## MnCo2B4 (Immm), spins up-up-down-down
HSE06 hybrid DFT results
largest spin moment on one atom: 2.797 μB

## cubic BaRuO₃, pressure: 12 GPa
HSEsol results
magnetic moment: 0.40 μB/atom
measured: BaRuO3 (3C cubic perovskite, Pm-3m) at ambient pressure: saturation moment per atom = 0.16 μB

## NbTeSe (P3̄m1, trigonal)
vdW-DF-cx results
remark: doubtful: it includes the strain energy of another functional's geometry
formation energy: -0.62 eV/atom

## PtPd₂Tl (P4/mmm, tetragonal), +0.8% isotropic strain within the (001) plane
r2SCAN meta-GGA results
volume: 16.8 Å³/atom

## Sc5YGaN7 (R3m)
r2SCAN meta-GGA results
electron effective mass: 0.31 m_e

## SiP₂O₇ (P6₃/m, hexagonal), -2% isotropic strain within the (0001) plane
MACE-MPA-0 (machine-learned potential) results
energy relative to the unstrained cell: 4.513 meV/atom
mean in-plane stress, positive in tension: -3.129 GPa

## TaPd₅Si (P4/mmm, tetragonal)
LDA (VWN) results
density of states within about 0.2 eV of the Fermi level: 0.741 states/eV per atom

## PdFe5B2 (Immm), spins ferromagnetic
r2SCAN meta-GGA results
magnetic moment: 1.49 μB/atom